AlGa₂NSb₂ (Imm2); GGA-PBE; mean density of states in a window of roughly ±0.2 eV centred on E_F: 0.313 states/eV per atom
Cu₃InO₂ (R3̄m); GGA-PBEsol; mean density of states in a window of roughly ±0.2 eV centred on E_F: 0.078 states/eV per atom
NiPd (P3̄m1); LAK; mean density of states in a window of roughly ±0.2 eV centred on E_F: 1.520 states/eV per atom; mean Fermi velocity ⟨v_F⟩: 2.258 10⁵ m/s; near-E_F spin polarization: -81.41 %; maximum local spin moment: 0.937 Bohr magnetons
Ru2N (R-3m), +5.4% shear strain between [0001] and [1-100]; PW91; mean density of states in a window of roughly ±0.2 eV centred on E_F: 1.084 states/eV per atom; mean Fermi velocity ⟨v_F⟩: 4.188 10⁵ m/s; energy relative to the unstrained structure: 3.820 meV/atom; tangential stress: 1.953 GPa
Ge₂SbV (R3m); rev-vdW-DF2; mean density of states in a window of roughly ±0.2 eV centred on E_F: 0.821 states/eV per atom; mean Fermi velocity ⟨v_F⟩: 2.372 10⁵ m/s
GePdPt₂Si₃Ti (Pm), -0.75% uniaxial strain along [001]; BLYP; mean density of states in a window of roughly ±0.2 eV centred on E_F: 0.499 states/eV per atom
nisbite (NiSb₂), -1.5% biaxial strain in the (010) plane; GGA-PBE; mean density of states in a window of roughly ±0.2 eV centred on E_F: 0.430 states/eV per atom; energy relative to the unstrained structure: 5.556 meV/atom; half-trace of the in-plane stress tensor (compression negative): -2.786 GPa
B₃CoHf₃Ru₂ (Amm2); SCAN (remark: doubtful: the average over energy may be far from the value at the Fermi level itself, and can even change the other way); mean density of states in a window of roughly ±0.2 eV centred on E_F: 0.230 states/eV per atom
LaO₆Ti₂Y (Pm); GGA-PBE; mean density of states in a window of roughly ±0.2 eV centred on E_F: 0.264 states/eV per atom; near-E_F spin polarization: 97.92 %; maximum local spin moment: 0.689 Bohr magnetons
BNi (Cmcm), +0.75% uniaxial strain along [001]; WC; mean density of states in a window of roughly ±0.2 eV centred on E_F: 0.283 states/eV per atom; mean Fermi velocity ⟨v_F⟩: 4.832 10⁵ m/s
ReS₂Se₂Ti (P3m1); rev-vdW-DF2; mean density of states in a window of roughly ±0.2 eV centred on E_F: 0.784 states/eV per atom; near-E_F spin polarization: 44.35 %; maximum local spin moment: 0.584 Bohr magnetons
C₂W (P6₂22); GGA-PBE; mean density of states in a window of roughly ±0.2 eV centred on E_F: 0.317 states/eV per atom
HfZrC2 (P4/mmm); LDA; mean density of states in a window of roughly ±0.2 eV centred on E_F: 0.141 states/eV per atom
Cu (Fm3̄m); GGA-PBEsol; mean density of states in a window of roughly ±0.2 eV centred on E_F: 0.296 states/eV per atom; mean Fermi velocity ⟨v_F⟩: 10.96 10⁵ m/s; polycrystalline shear modulus in the Voigt-Reuss-Hill approximation: 58.55 GPa; Hill-averaged Young's modulus: 157.0 GPa; single-crystal elastic constant C11: 204.3 GPa; single-crystal elastic constant C12: 144.5 GPa; vs experiment: shear modulus 46 GPa (fcc), Young's modulus 124 GPa (wire), C11 169.1 GPa (295 K, reviewed average of published adiabatic measurements), C12 121 GPa (fcc, single crystal, 298 K)
Fe₃GeOS₄ (P6̄m2), on the lattice of V3GeS4O; GGA-PBE; mean density of states in a window of roughly ±0.2 eV centred on E_F: 1.014 states/eV per atom; near-E_F spin polarization: -49.87 %; maximum local spin moment: 3.325 Bohr magnetons
C₃NbTaW (P3m1), -0.75% uniaxial strain along [0001]; GGA-PBEsol (remark: doubtful: the k-mesh, or the interpolation on it, may be too coarse); mean density of states in a window of roughly ±0.2 eV centred on E_F: 0.386 states/eV per atom
Ba₂CoMoO₆ (Fm3̄m), -1% biaxial strain in the (001) plane; GGA-PBEsol; mean density of states in a window of roughly ±0.2 eV centred on E_F: 0.416 states/eV per atom; near-E_F spin polarization: -99.59 %; maximum local spin moment: 2.560 Bohr magnetons; energy relative to the unstrained structure: 1.835 meV/atom; half-trace of the in-plane stress tensor (compression negative): -2.151 GPa; vs experiment: unstrained Ba2CoMoO6 (Fm-3m): ordered moment 2 μB (for Co, 4 K, neutron diffraction)
Si₄TiVZr₂ (Pmm2); GGA-PBEsol; mean density of states in a window of roughly ±0.2 eV centred on E_F: 0.519 states/eV per atom
Mo4Cr2CN (P-3m1); TPSS (remark: doubtful); mean density of states in a window of roughly ±0.2 eV centred on E_F: 0.748 states/eV per atom
AgAl (Cmmm); GGA-PBE; mean density of states in a window of roughly ±0.2 eV centred on E_F: 0.283 states/eV per atom; mean Fermi velocity ⟨v_F⟩: 10.75 10⁵ m/s
S₆W₂Zr (P3m1), -0.5% biaxial strain in the (0001) plane; LDA (remark: doubtful); mean density of states in a window of roughly ±0.2 eV centred on E_F: 0.129 states/eV per atom
3C-Ag; rev-vdW-DF2; mean density of states in a window of roughly ±0.2 eV centred on E_F: 0.268 states/eV per atom; mean Fermi velocity ⟨v_F⟩: 14.12 10⁵ m/s
Be₂Ge₂Li (P4/nmm); r²SCAN (remark: doubtful); mean density of states in a window of roughly ±0.2 eV centred on E_F: 0.203 states/eV per atom
CoCu (P63/mmc), +0.5% biaxial strain in the (0001) plane; AM05; mean density of states in a window of roughly ±0.2 eV centred on E_F: 1.022 states/eV per atom; mean Fermi velocity ⟨v_F⟩: 3.090 10⁵ m/s; near-E_F spin polarization: -66.18 %; maximum local spin moment: 1.528 Bohr magnetons
SrAl2 (Fd-3m), on the lattice of SrPd2; LAK; mean density of states in a window of roughly ±0.2 eV centred on E_F: 0.403 states/eV per atom
ordered Sn₂.₅Ge₀.₅C₂ (R3m); MS2 (remark: doubtful); mean density of states in a window of roughly ±0.2 eV centred on E_F: 0.150 states/eV per atom
L12 TiZn₃ (Pm3̄m), +2% uniaxial strain along [110], other dimensions held; GGA-PBEsol; mean density of states in a window of roughly ±0.2 eV centred on E_F: 0.787 states/eV per atom; mean Fermi velocity ⟨v_F⟩: 3.508 10⁵ m/s; energy relative to the unstrained structure: 2.996 meV/atom; uniaxial stress (+ tensile, − compressive): 3.761 GPa
TiVGe4 (F222), -2.4% biaxial strain in the (001) plane; r²SCAN; mean density of states in a window of roughly ±0.2 eV centred on E_F: 0.354 states/eV per atom
Mo₂VZr (P2/m); WC; mean density of states in a window of roughly ±0.2 eV centred on E_F: 1.125 states/eV per atom; mean Fermi velocity ⟨v_F⟩: 3.923 10⁵ m/s
HfCoSi (F-43m); revPBE; mean density of states in a window of roughly ±0.2 eV centred on E_F: 1.359 states/eV per atom; mean Fermi velocity ⟨v_F⟩: 1.778 10⁵ m/s; near-E_F spin polarization: -29.09 %; maximum local spin moment: 0.411 Bohr magnetons
Sn4PbGe3 (Pm); GGA-PBEsol; mean density of states in a window of roughly ±0.2 eV centred on E_F: 0.110 states/eV per atom
body-centered cubic Sr; optB88-vdW; mean density of states in a window of roughly ±0.2 eV centred on E_F: 1.309 states/eV per atom; mean Fermi velocity ⟨v_F⟩: 2.762 10⁵ m/s; single-crystal elastic constant C11: 10.80 GPa; single-crystal elastic constant C12: 11.30 GPa; single-crystal elastic constant C44: 10.38 GPa